DFT results

| crystal | symmetry | system | functional | computed maximum gap around the Fermi energy [eV] | computed HOMO-LUMO energy gap ΔEHL [eV] | experiment |
|---|---|---|---|---|---|---|
| WMoS4 | P-6m2 | Br substituting for S (next to 3 Mo), 1 in 16 | rVV10 | 0.465 | 0.000 | undoped WMoS4 (alloy, P63/mmc): band gap 1.4 eV (photoluminescence at ambient conditions) |
| Cs4Cu2SbBi | Amm2, no. 38 | - | HSE | 1.565 | 1.565 | - |
| Sr2Zn2Sb2O | P6_3/mmc, no. 194 | point defect In_Zn, 1 of 12 replaced | HSE | 0.954 | 0.000 | - |
| monoclinic arsenic tritelluride | - | - | mBEEF | 0.535 | 0.535 | band gap 1.0 eV (298 K) |